Simulation summary

SrEuCu₂Se₂F₂ in P4mm / r²SCAN / spontaneous magnetization: 0.57 T
scandium neptunium plutonium oxide (Sc₂NpPuO₈) in Cmmm / r²SCAN+U / spontaneous magnetization: 0.36 T
Na₂UGeTe₄ in P2/m / r²SCAN+rVV10 / spontaneous magnetization: 0.095 T
CeCuOTe in P2₁/m / r²SCAN / spontaneous magnetization: 0.15 T
Ba₂CeSbO₆ in C2/m / r²SCAN+U / spontaneous magnetization: 0.073 T
TaCrPt2 in P4/mmm / r²SCAN / spontaneous magnetization: 0.44 T / P(EF): -26 %
ZrTiFe intermetallic in Imma / r²SCAN / spontaneous magnetization: 0.048 T / P(EF): 34 %
lithium silver neptunium bromide (LiAgNpBr₆) in P3̄1c / r²SCAN+rVV10 / spontaneous magnetization: 0.14 T
Fe2NiSi in F-43m / r²SCAN / spontaneous magnetization: 1.42 T / P(EF): -20 %; vs observed: saturation moment per atom 1.025 μB (inverse Heusler, Hg2CuTi type, SQUID magnetometry)
FePt₂ intermetallic in Cmcm / r²SCAN / spontaneous magnetization: 1.08 T / P(EF): -38 %
C₂₂H₃₆MnN₆O₁₂ in P1̄ / r²SCAN+rVV10 / spontaneous magnetization: 0.089 T
cesium thorium neptunium selenide (Cs₄ThNp₃Se₈) in R3̄m / r²SCAN+rVV10 / spontaneous magnetization: 0.28 T / P(EF): 68 %
K₄MnRu₄(CO₃)₈·8H₂O in P1̄ / r²SCAN+U+rVV10 / spontaneous magnetization: 0.18 T
bismuth sulfide (Bi₅S₈) in F4̄3m / r²SCAN+rVV10 / spontaneous magnetization: 0.026 T / P(EF): 40 %
manganese tantalum telluride (MnTaTe₄) in C2/m / r²SCAN+rVV10 / spontaneous magnetization: 0.28 T / P(EF): 60 %
nickel gallium arsenide (Ni₆GaAs) in P4/mmm / r²SCAN / spontaneous magnetization: 0.052 T / P(EF): -45 %